Calculated properties

- CuAu-I AlGaAs2: HSE06@PBE computed band gap 1.8 eV
- orthorhombic PdLi2O2 (Immm), -0.75% strain applied along the [010] axis: PBE computed band gap 1.0 eV
- TiWCuAl (F-43m): r²SCAN computed band gap 0.0 eV
- hexagonal rhenium diboride, P = 8 GPa: revPBE computed band gap 0.0 eV
- KO3Cl phase II (R3m): r²SCAN+rVV10 computed band gap 5.6 eV [experimental value: KO3Cl (P21/m): band gap = 8.0 eV (reflection and photoemission yield spectra)]
- HfWMoC3 (P3m1): PBE computed band gap 0.0 eV
- antifluorite sodium monosulfide: HSE06@PBE computed band gap 3.5 eV
- CuAu-ordered Ga2AsP: GW (G0W0@PBE) computed band gap 1.6 eV [experimental value: GaP0.5As0.5 (alloy, F-43m): band gap = 2.05 eV]
- BaAlGeH (P3m1), at 4 GPa: HSE06 computed band gap 1.2 eV
- trigonal Cd2SrP2 (P-3m1), in the CaCd2P2 lattice: WC computed band gap 1.0 eV [experimental value: Cd2SrP2 (P-3m1): band gap = 1.29 eV (a direct gap, at 298 K, by photoluminescence, on a powder)]
- α-dilithium oxide: GW (G0W0@PBEsol) computed band gap 7.4 eV [experimental value: band gap = 8.0 eV (single crystal)]
- tetragonal SiGeO4 (I4_1md): HSE06+D3(BJ) computed band gap 5.1 eV
- delafossite AgInO2 (R-3m), +1.5% biaxial strain in the (0001) plane: vdW-DF-cx computed band gap 0.2 eV [experimental value: AgInO2 (R-3m): optical gap = 2.1 eV (from a Tauc plot, at an unstated temperature, by diffuse reflectance, on a powder)]
- BaAl4 (Fmmm): HSE06 computed band gap 0.0 eV
- cubic potassium metatantalate, P = 20 GPa: HSE06@PBE computed band gap 4.1 eV [experimental value: KTaO3 (Pm-3m) at ambient pressure: band gap = 3.6 eV (powder, diffuse reflectance absorption spectroscopy)]
- cubic KI (potassium iodide) (Fm-3m): LDA (VWN) computed band gap 3.7 eV [experimental value: band gap = 6.2 eV (rocksalt)]
- cubic Li3Sb (trilithium antimonide) (Fm-3m), -0.8% (001) biaxial strain: HSE06@PBE computed band gap 1.2 eV [experimental value: unstrained Li3Sb (β, Fm-3m): band gap = 1.25 eV]
- ZnO (F-43m): HSEsol computed band gap 2.3 eV [experimental value: band gap = 3.27 eV (zinc blende)]
- LiF (lithium fluoride), P = 10 GPa: PBE0 computed band gap 13.4 eV [experimental value: LiF (Fm-3m) at ambient pressure: band gap = 13.7 eV (single crystal, optical absorption)]
- cubic Al4Sb3As (P-43m): MS2 computed band gap 1.2 eV
- cubic barium difluoride: PBE0@PBE computed band gap 9.7 eV [experimental value: band gap = 10.5 eV]
- tetragonal CoSc2 (I4/mcm), in the Ta2Co lattice: PBEsol computed band gap 0.0 eV
- ZnSe (zinc monoselenide), +2% (001) biaxial strain: LDA (VWN) computed band gap 0.9 eV [experimental value: unstrained ZnSe (F-43m): band gap = 2.7 eV (bulk)]
- In3AlP4 (P3m1), on the lattice of Ga3AlP4: rSCAN computed band gap 1.4 eV [experimental value: In3AlP4 (alloy, P63mc): band gap = 2.05 eV (nanostructure, 300 K, cathodoluminescence)]